compound; symmetry; case; functional; atomic volume [Å³/atom]; measured
NaHClBr; #8; (100) in-plane biaxial strain of -0.75%; AM05; 27.0; -
Ge₅Si₂C; #156; -1.5% uniaxial strain parallel to [11-20]; SevenNet-0 (machine-learned potential); 19.3; -
Cs5ClI4; Immm; -; rev-vdW-DF2; 54.7; -
LaCl₂Br; #166; -; r²SCAN+rVV10; 27.6; -
Ni₉In₂Sb; #164; -; r2SCAN meta-GGA; 12.6; -
Pt₂Pd; #69; -; MACE-MPA-0 (machine-learned potential); 15.6; -
Hf₃GeO₈; #47; -; BEEF-vdW; 12.1; -
ScIn₃; #139; -; DFT-LDA; 21.5; ScIn3 (Pm-3m): volume = 22.18 Å³/atom (diffraction)
MgHg₂Zn₃Te₆; #156; -; PET-OMAD-S+D3(BJ) (machine-learned potential); 29.9; -
Zr₃AgAu₅Al₃; #44; -; r²SCAN+rVV10; 17.9; -
SrCdAgSn₂; #119; -; WC; 25.9; -
BiSAt; P21/m; +1.5% uniaxial strain along [100]; HSE06+D3(BJ); 33.8; -